compound	space group	case	method	remark	result	measured
Li-Co-Ga compound LiCoGa2	Fm-3m	-	LDA	-	elastic stiffness c44 110.9 GPa; Poisson's ratio νH in the Hill approximation 0.299; longitudinal wave velocity of the polycrystalline aggregate 5.391 km s⁻¹; transverse acoustic velocity vT in polycrystalline form 2.885 km s⁻¹; elastic Debye temperature θD 421.5 K	-
SnSi2O6	C2	-0.75% biaxial strain in the (001) plane	CHGNet 0.3.0 (machine-learned potential)	-	total energy per atom referenced to zero strain 0.155 meV per atom; average in-plane normal stress (+ tensile, − compressive) -0.204 GPa	-
Li3OCl	Pm-3m	+2.25% biaxial strain in the (111) plane, other dimensions held	LDA	-	mean clamped-ion dielectric constant 3.218	-
CuGaC2O6	R-3	-	MACE-MPA-0 (machine-learned potential)	-	volume 10.1 A^3/atom	-
MoReS4	P-6m2	-	PW91	doubtful: it includes the strain energy of another functional's geometry	enthalpy of formation -0.65 eV/atom	-
yttrium scandium nitride (Y2Sc3N5)	C2/m	+1.6% uniaxial strain along [100], other dimensions held	PBEsol	-	mean distance to the closest neighbouring atom 2.272 Å; shortest N–X distance (X in the first shell) 2.254 Å; longest center-to-vertex distance in the N coordination polyhedron 2.414 Å	-
Ruddlesden–Popper Li2SrNb2O7	I4/mmm	-	PBE	-	hole eff. mass (directional harmonic avg.) 1.748 m0	-
indium gallium telluride (In3GaTe4)	I422	-0.8% uniaxial strain along [001]	LAK	doubtful: so small a gap may close between the k-points	calculated E_gap 0.08 eV	-
W-Mo compound W6Mo	R-3	+3% biaxial strain in the (0001) plane	EAM (force field)	-	volume 16.5 A^3/atom	-
Nb3Ge	Pm-3n	on the lattice of V3Ge	PBEsol	-	density of states within about 0.2 eV of the Fermi energy 0.993 states/eV per atom	-
VNbCN	P4/mmm	+2.4% biaxial strain in the (001) plane	PBEsol	-	out-of-plane strain normal to (001) -1.002 %	-
Be2SbI	P3m1	-	PBE+D3(BJ)	-	calculated minimum vertical band gap 0.251 eV	-
NiAs-type molybdenum mononitride	P6_3/mmc	-	MACE-MPA-0 (machine-learned potential)	-	bulk elastic modulus 359 GPa	MoN (hexagonal delta, P63mc): bulk modulus 335 GPa (powder, synchrotron XRD in diamond-anvil cell)
thorium bismuth telluride (ThBiTe)	P4/nmm	-	PET-OMat-S (machine-learned potential)	-	enthalpy of formation -0.90 eV/atom	-
tantalum monocarbide	P6_3/mmc	-	RPBE	-	density of states within about 0.2 eV of the Fermi energy 0.432 states/eV per atom; mean magnitude of the group velocity on the Fermi surface 6.372 10⁵ m/s	-
Pb2FeNbO6	Pmm2	spins alternating (010) planes	PBEsol	-	magnetic moment 0.00 μB per atom	-
WSeTe	-	sheet, +1% uniaxial strain along a shortest lattice vector	PBE	-	ionisation energy 4.80 eV	-
Ta5V2C6Si	R3m	+3% biaxial strain in the (0001) plane	r2SCAN	doubtful	total energy per atom referenced to zero strain 32.11 meV per atom	-
MgNbC2	P4/mmm	-	MACE-MPA-0 (machine-learned potential)	-	polycrystalline shear modulus in the Voigt-Reuss-Hill approximation 102.7 GPa; VRH Young's modulus 264.6 GPa; elastic stiffness c11 357.2 GPa; elastic stiffness c12 159.4 GPa; elastic stiffness c13 106.7 GPa; elastic stiffness c33 416.3 GPa	-
CuSe2NbO7	Cmcm	-	LDA	doubtful: it includes the strain energy of another functional's geometry	enthalpy of formation -1.51 eV/atom	-
CuSbTe2	R3m	-	AM05	-	density of states within about 0.2 eV of the Fermi energy 0.426 states/eV per atom; mean magnitude of the group velocity on the Fermi surface 3.963 10⁵ m/s	-
SiGe	R-3m	-	LDA	-	electron effective mass m* 0.20 m0	-
titanium cobalt germanide (Ti4Co7Ge6)	Im-3m	-	MACE-MPA-0 (machine-learned potential)	-	volume 13.2 A^3/atom	-
CdMnTe2	Cm	-	PBE	-	magnetic moment 0.00 μB per atom	-
hafnium silicon telluride	P4/nmm	-	LDA	-	density of states within about 0.2 eV of the Fermi energy 0.177 states/eV per atom	-
SnGeSb4Te8	P2/m	-1.5% uniaxial strain along [100]	rev-vdW-DF2	-	longest center-to-vertex distance in the Sb coordination polyhedron 3.226 Å; mean ε_trans 0.508 %	-
tantalum niobium molybdenum phosphide (TaNbMo2P4)	P3m1	+1.8% shear strain between [1-100] and [0001]	PBEsol	-	density of states within about 0.2 eV of the Fermi energy 0.436 states/eV per atom; total energy per atom referenced to zero strain 2.948 meV per atom; shearing stress (τ) 3.493 GPa	-
AlB7N8	Pmm2	-	TPSS	-	calculated E_gap 2.22 eV	-
tungsten molybdenum silicide (W3MoSi8)	P2/m	+3% biaxial strain in the (010) plane	PBEsol	-	density of states within about 0.4 eV of the Fermi energy 0.164 states/eV per atom; total energy per atom referenced to zero strain 39.48 meV per atom; average in-plane normal stress (+ tensile, − compressive) 14.70 GPa	-
zirconium(IV) selenide	P-3m1	-1% uniaxial strain along [1-100]	HSE06	doubtful: the step to a band edge, which was taken from another method's bands, may not hold here	calculated E_gap 0.57 eV	unstrained ZrSe2 (C6 (CdI2 type), P-3m1): optical gap 1.2 eV (298 K)
RhAl	Pm-3m	on the lattice of RhIn	PBE	doubtful	mean magnitude of the group velocity on the Fermi surface 3.651 10⁵ m/s	-
niobium molybdenum nitride (NbMoN2)	Pmm2	-	PBEsol	-	volume 10.3 A^3/atom	-